DFT results

compound	space group	system	theory	remark	result	experimental value
InGaO3	Cm	-	DFT (PBEsol)	-	mean atomic volume 14.9 Å^3/atom	InGaO3 (P63/mmc): volume 11.42 Å³/atom (diffraction)
Mn6IrCoN2	Fm-3m	-	DFT (PBE)	doubtful	largest atomic spin magnetic moment 2.009 Bohr magnetons	-
Cu2O	Pn-3m	-	GW (G₀W₀@PBE)	-	calculated band gap 1.33 eV	band gap 2.06 eV (cuprite)
MnN	I-4m2	+1.5% biaxial strain parallel to (001)	DFT (PBE)	-	mean atomic volume 10.0 Å^3/atom	-
B2 WMo	Pm-3m	-4.5% axial strain along [111] at fixed cross-section	PET-OMAD-S (machine-learned potential)	-	strain-induced change in total energy 46.17 meV atom⁻¹; tension-positive uniaxial stress -22.87 GPa	-
B2 AgCd	-	-	SCAN	-	mean atomic volume 18.5 Å^3/atom	volume 18.46 Å³/atom (diffraction)
LaLuO3	P3m1	-	AM05	doubtful	conduction-band effective mass 1.16 m0	-
Al3P2As	P3m1	under +4.5% shear between [1-100] and [11-20]	DFT (PBEsol)	-	calculated direct band gap 2.123 eV	-
PbSiGe2	P-4m2	-	DFT (PBE)	-	bulk modulus 49 GPa	-
LT-TiPtGe	-	-0.5% biaxial strain parallel to (111)	DFT (PBE)	-	strain-induced change in total energy 0.788 meV atom⁻¹; direction-averaged in-plane stress σip (positive for tension) -1.417 GPa	-
In3Na5O4	C2/m	-	vdW-DF-cx	-	formation energy per atom -1.11 eV atom⁻¹	-
GeSi2O6	C222	-1% biaxial strain parallel to (001)	DFT (PBE)	-	conduction-band effective mass 0.54 m0	-
RuAs2	Pnnm	lattice parameters set to RuP2 values	r2SCAN meta-GGA	-	conduction-band effective mass 0.62 m0	-
wurtzite BeTe	P63mc	-0.75% biaxial strain parallel to (0001)	HSEsol	-	calculated direct band gap 3.544 eV	unstrained BeTe (F-43m): smallest direct gap 4.2 eV
Au4MnO4	I-42m	+1.5% uniaxial deformation along [001]	DFT (PBE)	-	a-axis lattice constant 8.304 Å; length of lattice vector c 4.282 Å; theoretical density 10.20 g/cm³; mean nearest-neighbor separation 1.983 Å; minimum first-shell distance around O 1.669 Å; distance from O to its farthest first-shell neighbor 1.669 Å	-
AlB3N2P2	P3m1	+2.4% biaxial strain parallel to (0001)	r2SCAN+D3(BJ)	-	a-axis lattice constant 2.666 Å; length of lattice vector c 14.75 Å; theoretical density 2.731 g/cm³; mean nearest-neighbor separation 1.861 Å; minimum first-shell distance around P 2.012 Å; distance from P to its farthest first-shell neighbor 2.038 Å	-
Ba2ZrHfO6	P4/mmm	-	PET-MAD-S 1.6 (machine-learned potential)	-	mean atomic volume 14.7 Å^3/atom	-
Os	P63/mmc	+0.75% biaxial strain in the (0001) plane	DFT (PBEsol)	-	lowest q = 0 optical phonon frequency ν_opt (minus sign if imaginary) 167.4 cm^-1	-
Sc2AlGaO6	R3	-	DFT (PBE)	doubtful	reciprocal of the direction-averaged inverse hole effective mass 2.043 m0	-
SiGe	Cm	-3% uniaxial strain along [100]	DFT-LDA	-	a-axis lattice constant 14.04 Å; b 3.905 Å; length of lattice vector c 9.375 Å; theoretical density 4.063 g/cm³; mean nearest-neighbor separation 2.350 Å; minimum first-shell distance around Si 2.327 Å	-
LaYNb2O8	C2	-	DFT (PBEsol)	doubtful: it includes the strain energy of another functional's geometry	formation energy per atom -3.20 eV atom⁻¹	-
Sr2HfTiO6	Amm2	+1.5% biaxial strain parallel to (001)	MACE-MPA-0 (machine-learned potential)	-	strain-induced change in total energy 5.612 meV atom⁻¹; direction-averaged in-plane stress σip (positive for tension) 4.369 GPa	-
B2 TiAu	-	-	MACE-MPA-0 (machine-learned potential)	-	mean atomic volume 17.5 Å^3/atom	volume 17.23 Å³/atom (diffraction)
Ti2S3O	Amm2	+0.8% uniaxial strain along [010]	DFT (PBEsol)	-	a-axis lattice constant 3.242 Å; b 8.312 Å; length of lattice vector c 7.247 Å; theoretical density 3.536 g/cm³; mean nearest-neighbor separation 2.166 Å; minimum first-shell distance around O 1.926 Å	-